Simulation summary

β-potassium hexafluoroaluminate was studied in r2SCAN+rVV10, where its volume equals 14.8 Å³/atom.
Ba₃Sr₂Ti₅O₁₅ (barium strontium titanium oxide) (C2/m, no. 12) was studied in AM05, where its volume equals 12.3 Å³/atom.
KAg₁₁V₄O₁₆ (potassium silver vanadium oxide) (Pbca, no. 61) was studied in BLYP (remark: it relaxed far from the starting structure), where its volume equals 16.5 Å³/atom.
When NbRh3 (Pm-3m) is measured, the volume is 14.43 Å³/atom (diffraction). Within rev-vdW-DF2, L12 NbRh₃ is found to have a volume of 14.5 Å³/atom.
cubic Laves phase LaAl2 (Fd-3m) was studied in rev-vdW-DF2, where its volume equals 22.2 Å³/atom.
Experimentally, VPt2 (Immm) has a volume of 14.39 Å³/atom (diffraction). MoPt2-type VPt₂ was studied in BEEF-vdW, where its volume equals 14.9 Å³/atom.
In the lab, FeV2O4 (Fd-3m) shows a volume of 10.79 Å³/atom (diffraction). Within HSEsol, coulsonite (FeV₂O₄) is found to have a volume of 10.5 Å³/atom.
Within DFT-r2SCAN, SrMn₂As₂ (strontium manganese arsenide) (P-3m1, no. 164) is found to have a volume of 23.2 Å³/atom.